DFT-PBE predicts that Pd3Ir [Pm-3m] has a lowest optical phonon frequency at Γ (imaginary shown as negative) of 132.1 cm-1.
PET-MAD-S 1.6 (machine-learned potential) predicts that α-GeTe [R3m] (+0.5% uniaxial strain along [11-20]) has a volume of 27.9 Å³ per atom. Measurements on unstrained GeTe (Fm-3m) find a volume of 26.81 Å³/atom (diffraction).
PET-OMAD-S (machine-learned potential) predicts that orthorhombic AgLiS [Cmcm] (-2% biaxial strain parallel to (010)) has an elastic strain energy of 1.943 meV per atom and a mean biaxial stress (tension positive) of -0.919 GPa.
DFT-PBE predicts that trigonal zinc silicon nitride (ZnSiN2) [P3m1] (+1.5% biaxial strain parallel to (0001), zero out-of-plane strain) has a computed band gap Eg of 0.61 eV.
DFT-PBE predicts that In3AlP2As2 [Pmm2] (+1.5% biaxial strain in the (001) plane) has a volume of 26.7 Å³ per atom.
DFT-PBEsol gives TiCuAl2 [P4/mmm] a lowest optical phonon frequency at Γ (imaginary shown as negative) of 163.0 cm-1.
SevenNet-l3i5 (machine-learned potential) predicts that trigonal Rb3Ta2NbO9 [P-3m1] has an elastic constant C44 of 131.7 GPa.
DFT-PBE gives orthorhombic ordered Hf0.5Zr0.5VSiGe [Pmm2] a computed band gap Eg of 0.00 eV.